triclinic Hf3PtSe8 (hafnium platinum selenide) (space group P1), -3% biaxial strain in the (001) plane, other dimensions held; r²SCAN+D3(BJ); total energy per atom referenced to zero strain 14.75 meV per atom; average in-plane stress (tensile positive) -3.431 GPa
triclinic C18H4F4N4S4 (space group P-1), at 2 GPa; rVV10 (remark: doubtful); me* 1.53 m_0
C6H4S4 (space group P-1); HSE12; calculated band gap Eg 2.95 eV
monoclinic MnIrO4 (manganese iridium oxide) (space group P2/m); DFT (LDA) (remark: doubtful: it includes the strain energy of another functional's geometry); formation enthalpy -1.35 eV per atom
triclinic C20H28S4 (space group P-1); r²SCAN+D4 (remark: doubtful: it includes the strain energy of another functional's geometry); formation enthalpy -0.10 eV per atom
tetragonal Nb-Co-Pt compound NbCo2Pt (space group P4/mmm), on the lattice of VCo2Pt; PBEsol+DMFT; calculated band gap Eg 0.00 eV
CdZnTe2 (space group R3m); DFT (r2SCAN) (remark: without LO-TO splitting); highest-frequency Γ mode without LO–TO splitting 172 cm^-1
monoclinic Al2 Ga2 N1 Sb3 (space group Cm); DFT (PBEsol); formation enthalpy -0.11 eV per atom
Cu2CdSiSSe3 (space group Cm); DFT (PBEsol); lowest zone-centre optic mode frequency (negative when imaginary) 46.42 cm^-1
rhombohedral Co-Ni-Ag-In compound Co3Ni2AgIn2 (space group R3m); DFT (r2SCAN); formation enthalpy 0.21 eV per atom
rhombohedral Pt3 S5 Se1 (space group R3); PET-OMAD-S (machine-learned potential) (remark: doubtful: it includes the strain energy of another functional's geometry); formation enthalpy -0.42 eV per atom
cubic Ti-Mn-Ga compound TiMn2Ga (space group Fm-3m); SevenNet-0 (machine-learned potential); polycrystalline longitudinal sound velocity 5.872 km s⁻¹; transverse elastic wave velocity in the polycrystal 2.852 km s⁻¹; Debye characteristic temperature from elastic data 403.7 K
trigonal Nb2Co4Si3 (niobium cobalt silicide) (space group P-3m1); SevenNet-l3i5 (machine-learned potential) (remark: doubtful: it relaxed to a cell whose proportions differ from the given one's by over 8%; without LO-TO splitting); highest-frequency Γ mode without LO–TO splitting 289 cm^-1
Cs2SeS2 (space group Cmc21), -3% uniaxial strain along [001], other dimensions held; hybrid DFT (HSE06); calculated minimum direct energy gap 2.243 eV; directional harmonic mean hole mass ⟨1/mh*⟩⁻¹ 3.661 m_0
Sc6PtAl2 (space group P-62m); TASK; density of states within about 0.2 eV of the Fermi energy 1.055 states/eV per atom
monoclinic FeTaTe3 (iron tantalum telluride) (space group P2_1/m), spins ferromagnetic; HSE06+D3(BJ) (remark: doubtful: it includes the strain energy of another functional's geometry); formation enthalpy -0.31 eV per atom
K2GeClBr5 (space group I4mm); DFT (PBEsol); formation enthalpy -1.25 eV per atom
tetragonal As2 Cs1 Mg4 Sb1 (space group P4/mmm), +2% biaxial strain in the (100) plane; hybrid DFT (HSE06); me* 0.22 m_0
tetragonal Bi1 Sb1 W1 (space group I4/mmm); DFT (LDA) (remark: doubtful: it includes the strain energy of another functional's geometry); formation enthalpy 0.24 eV per atom
TmMn2Ge2 (space group I4/mmm), -3% biaxial strain in the (110) plane; DFT (PBEsol); lattice parameter along the a axis 3.858 Å; unit-cell edge length c 10.36 Å; mass density 9.140 g/cm³; avg. NN distance rNN 2.474 Å; shortest Mn–neighbor distance in the first coordination shell 2.359 Å; d_max from Mn to its first coordination shell 2.359 Å; vs observed: unstrained TmMn2Ge2 (I4/mmm): a = 3.954, c = 10.823 Å (polycrystal, 300 K, powder X-ray diffraction)
Cd3MgS2Te2 (space group R3m); HISS+SOC; cell volume per atom 29.2 Å³/atom
monoclinic Co3RuNi4Si4 (cobalt ruthenium nickel silicide) (space group Pm); DFT (r2SCAN); cell volume per atom 11.1 Å³/atom
tetragonal Hg1 K2 Si1 Te4 (space group P4/nbm), P-42m order with 100% unlike pairs; SOGGA; calculated band gap Eg 0.56 eV
orthorhombic Ca2ZnTe3 (calcium zinc telluride) (space group Immm); DFT (PBEsol); me* 0.88 m_0